Computed values

Task: estimate the RPBE result for the (310) facet of Ni₃Sn₂Sb (space group Cmcm) (slab: large).
Answer: adsorption energy of H by RPBE -0.38 eV, adsorption energy of CO by RPBE -1.18 eV and adsorption energy of H less that of CO by RPBE 0.80 eV

Q: What does r²SCAN give for the (131) facet of BaV₂O₆ (space group C222)?
A: The surface energy is 0.6 J/m2.

Task: estimate the r²SCAN result for BaCa2Sn2O7 (space group Cmc21).
Answer: bulk modulus 140 GPa

Task: estimate the r²SCAN result for YRh₃As (space group I4mm).
Answer: formation energy -0.8 eV/atom

Task: estimate the r²SCAN result for the (10-4) surface of Ba6Ga2O (space group P21/c) (remark: on (10−4), next to Ba).
Answer: barrier to splitting adsorbed NH3 in r2SCAN 0.63 eV, barrier to splitting gaseous NH3 in r2SCAN 0.02 eV and transition-state energy for splitting NH3 in r2SCAN 0.021 eV

Task: estimate the r²SCAN result for interstitial bromine (Brᵢ) in Co₈Ga (space group I4/mmm) (remark: with the framework broken).
Answer: binding energy of one added Br atom -6.56 eV

Task: estimate the r²SCAN result for perovskite GdCrO₃.
Answer: energy of a vacancy of O in a face 4.58 eV

Q: What does r²SCAN give for a neutral S vacancy in stannite CuZn2InS4 (space group I-42m) (S-rich)?
A: The formation energy is 3.0 eV.

Q: What does r²SCAN give for interstitial fluorine (Fᵢ) in TaV₂C₂ (space group R3̄m)?
A: The binding energy of one added F atom is 1.62 eV, the volume that one added F atom takes up is 10.2 Å³ and the change of the cell's net moment with one F atom added is 1.34 μB.

Task: estimate the r²SCAN+rVV10 result for the (211) surface of HgCd4Te5 (space group I-4).
Answer: surface energy 0.4 J/m2

Experimentally, PbO (P4/nmm) has a band gap of 1.92 eV (α-PbO litharge, tetragonal).
Task: estimate the HSE result for α-PbO (space group P4/nmm).
Answer: calculated band gap 1.9 eV

Task: estimate the a fit to the RPA's screening (on r²SCAN's bands) result for cubic pyrochlore Sc₂Ge₂O₇.
Answer: inverse range of the screening 1.48 Å⁻¹

Q: What does r²SCAN give for Ge₂Se₃ (space group P2₁/c)?
A: The volume is 27 Å³/atom.

Experimentally, MnCr2S4 (Fd-3m) has an ordered moment of 4.7 μB (powder, for Mn, 4.2 K, neutron diffraction) and a saturation moment per atom of 0.1757 μB (single crystal, 1.8 K, SQUID magnetometry).
Task: estimate the r²SCAN result for thiospinel MnCr₂S₄.
Answer: largest atomic moment 4.14 μB, magnetisation 0.54 T and lead of parallel spins over the best other order -5 meV per magnetic atom

Task: estimate the GGA-PBEsol result for ZrAl4C4 (space group P-3m1).
Answer: density 3.89 g/cm³, energy above competing phases 24 meV/atom and states at Fermi level 0.15 per eV per atom

Q: What does r²SCAN+rVV10 give for the (120) surface of FeIr4 (space group I4/m)?
A: The surface energy is 3.4 J/m2.

Q: What does r²SCAN give for a neutral O vacancy in Bi6TeO12 (space group R-3)?
A: The change of the net moment by a vacancy is 0.00 μB.

Task: estimate the r²SCAN result for Lu₂MgTe₄ (space group Fd3̄m).
Answer: density 6.18 g/cm³, energy above competing phases 0 meV/atom and cohesive energy 4.19 eV/atom

Q: What does HSE give for FeAl₃ (space group P4₂/mnm)?
A: The calculated band gap is 0.6 eV.

Q: What does r²SCAN give for the (213̄0) facet of Al₅C₃N (space group P6₃mc)?
A: The surface energy is 1.8 J/m2.

Q: What does r²SCAN give for the (015) facet of FeNi₂ (space group Immm)?
A: The work function is 4.6 eV.

Task: estimate the DD-RSH-CAM result for C₂N₂ (space group Pbca).
Answer: calculated band gap 8.5 eV

Q: What does LDA give for the (011) facet of LiRu₃Al₄ (space group Pmmm)?
A: The surface energy is 2.2 J/m2.

Task: estimate the r²SCAN+rVV10 result for La3Si2O (space group Cmmm).
Answer: calculated band gap 0.0 eV